Calculated properties

When C3H6N8O6 (space group P-1) (at 2 GPa) is calculated with r2SCAN+rVV10, the computed E_gap is 1.83 eV.
When Ni4AgPdSn8 intermetallic (space group C2/m) (-3% biaxial strain in the (001) plane) is calculated with LDA, the mean density of states in a window of roughly ±0.4 eV centred on EF is 0.363 states/eV per atom.
When MgGeO3 (space group P2_1/m) is calculated with SCAN0, the computed minimum direct energy gap is 6.418 eV. Experimentally, MgGeO3 (Pbca) has an optical gap of 5.68 eV (polycrystal, 295 K, diffuse reflectance).
We ran PET-OMat-S (machine-learned potential) on TaMo3Ir2Co2 intermetallic (space group Fmm2) and found that its heat of formation is -0.19 eV atom⁻¹.
We ran HSEsol on InAl5P2As4 (space group Cm) and found that its computed E_gap is 1.85 eV.
When Ta2VFe3 (space group R-3m) (+4.5% biaxial strain in the (0001) plane, other dimensions held) is calculated with r²SCAN (remark: doubtful), the mean density of states in a window of roughly ±0.2 eV centred on EF is 0.776 states/eV per atom, the spin polarisation near the Fermi level is 26.71 %, the largest on-site spin moment is 2.627 μB, the orbital magnetic moment μL of the most magnetic species is 0.050 μB, the ΔE vs. the undeformed cell is 68.34 meV/atom and the average in-plane stress (σxx + σyy)/2 (tensile > 0) is 15.66 GPa.
We ran PET-OMAD-S (machine-learned potential) on Hf2TiPd4As4 (space group Pm) and found that its V/N is 17.1 Å³/atom.
When Ag3BiSe4 (silver bismuth selenide) (space group Pmn2_1) is calculated with r²SCAN, the heat of formation is -0.10 eV atom⁻¹.